DFT results

Q: What does r2SCAN+D3(BJ)-ATM give for InAlTeS2 (space group Cm, no. 8)?
A: The formation energy is -0.81 eV atom⁻¹.

Q: What does HSE06 give for Cs2MgI4 (space group I4/mmm)?
A: The formation energy is -1.56 eV atom⁻¹.

Q: What does r2SCAN give for Sr2RhGa (space group R3m)?
A: The formation energy is -0.53 eV atom⁻¹.

Q: What does r2SCAN give for Ba4SnTe3S12 (space group Pm, no. 6) (remark: doubtful: it includes the strain energy of another functional's geometry)?
A: The formation energy is -1.08 eV atom⁻¹.

Q: What does HSE06 give for La2PdAl2 (space group C2/m, no. 12) (remark: doubtful: it includes the strain energy of another functional's geometry)?
A: The formation energy is -0.70 eV atom⁻¹.

Task: estimate the HSE06 result for Mn3Rh2Pt (space group P-3m1, no. 164) (remark: doubtful: it includes the strain energy of another functional's geometry).
Answer: formation energy -0.62 eV atom⁻¹

Q: What does r2SCAN give for Mn5ZnGa4 (space group P4/mmm, no. 123)?
A: The formation energy is -0.19 eV atom⁻¹.

Q: What does HSE06 give for LiLaSn2 (space group Cmcm, no. 63) (remark: doubtful: it includes the strain energy of another functional's geometry)?
A: The formation energy is -0.73 eV atom⁻¹.

Q: What does MACE-MPA-0 (machine-learned potential) give for Y3InO (space group P63/mmc)?
A: The formation energy is -1.47 eV atom⁻¹.

Task: estimate the PBEsol result for Sn3Ge5Si4 (space group Pm).
Answer: formation energy 0.08 eV atom⁻¹

In the lab, Ti2Ag (I4/mmm) shows a formation enthalpy of -6.901 kJ/mol (powder, direct synthesis calorimetry).
Task: estimate the PET-OMAD-S (machine-learned potential) result for Ti2Ag (space group I4/mmm, no. 139).
Answer: formation energy -0.08 eV atom⁻¹

Q: What does LDA give for YAuIn (space group P-62m, no. 189) (remark: doubtful: it includes the strain energy of another functional's geometry)?
A: The formation energy is -0.83 eV atom⁻¹.

Task: estimate the BEEF-vdW result for Sc6As2SeS3 (space group C2, no. 5).
Answer: formation energy -1.68 eV atom⁻¹

Q: What does SevenNet-0 (machine-learned potential) give for AlBiO3 (space group C2/m)?
A: The formation energy is -2.10 eV atom⁻¹.

Task: estimate the HSE06 result for VNbCSn (space group P-6m2, no. 187) (remark: doubtful: it includes the strain energy of another functional's geometry).
Answer: formation energy -0.47 eV atom⁻¹

Q: What does LDA give for Pt8Ag (space group P-31m, no. 162) (remark: doubtful: it includes the strain energy of another functional's geometry)?
A: The formation energy is 0.03 eV atom⁻¹.

Q: What does r2SCAN+rVV10 give for In2MnZr2S6 (space group C2/m, no. 12) (remark: not the ground state; doubtful: it includes the strain energy of another functional's geometry)?
A: The formation energy is -1.33 eV atom⁻¹.

Q: What does r2SCAN give for ZnWN2 (space group P63/mmc, no. 194)?
A: The formation energy is -0.41 eV atom⁻¹.

Task: estimate the vdW-DF-cx result for BaFe2P2O8 (space group R-3, no. 148) (remark: doubtful: it includes the strain energy of another functional's geometry).
Answer: formation energy -2.27 eV atom⁻¹

Q: What does r2SCAN give for MgPt5Al2 (space group I4/mmm)?
A: The formation energy is -0.92 eV atom⁻¹.

Task: estimate the PBEsol+D3(BJ) result for Cs2RbI3Br6 (space group C2/m) (remark: doubtful: it includes the strain energy of another functional's geometry).
Answer: formation energy -1.61 eV atom⁻¹

Q: What does vdW-DF-cx give for Fe2Co2SiGe (space group Pmn21) (remark: doubtful: it includes the strain energy of another functional's geometry)?
A: The formation energy is -0.25 eV atom⁻¹.

Task: estimate the mBEEF result for SrPd2Al (space group Pmmn, no. 59) (remark: doubtful: it includes the strain energy of another functional's geometry).
Answer: formation energy -0.88 eV atom⁻¹

Q: What does LDA give for BaSrPt2Al12 (space group I4/mmm) (remark: doubtful: it includes the strain energy of another functional's geometry)?
A: The formation energy is -0.52 eV atom⁻¹.

Task: estimate the MACE-MPA-0 (machine-learned potential) result for BaAu2GaAl (space group P4/nmm, no. 129).
Answer: formation energy -0.59 eV atom⁻¹

Task: estimate the HSE06 result for Be2SnPbPAs3 (space group P1, no. 1).
Answer: formation energy -0.18 eV atom⁻¹

Q: What does HSE06 give for Si4SeS3 (space group P1) (remark: doubtful: it includes the strain energy of another functional's geometry)?
A: The formation energy is -0.43 eV atom⁻¹.

Task: estimate the HSE06 result for IrCu8 (space group I4/mmm) (remark: doubtful: it includes the strain energy of another functional's geometry).
Answer: formation energy 0.06 eV atom⁻¹

Task: estimate the HSE06+D3(BJ) result for a sheet of HBiSe2O6 (space group Cmc21) (1 layer) (remark: doubtful: it includes the strain energy of another functional's geometry).
Answer: formation energy -0.89 eV atom⁻¹

Q: What does r2SCAN give for In2ZrTiF10 (space group Cm, no. 8) (remark: doubtful: it includes the strain energy of another functional's geometry)?
A: The formation energy is -3.24 eV atom⁻¹.

Q: What does r2SCAN+rVV10 give for AsP5 (space group Cm, no. 8) (remark: doubtful: it includes the strain energy of another functional's geometry)?
A: The formation energy is 0.03 eV atom⁻¹.

Task: estimate the MACE-MPA-0 (machine-learned potential) result for BaPbRu2O6 (space group P3m1, no. 156).
Answer: formation energy -1.50 eV atom⁻¹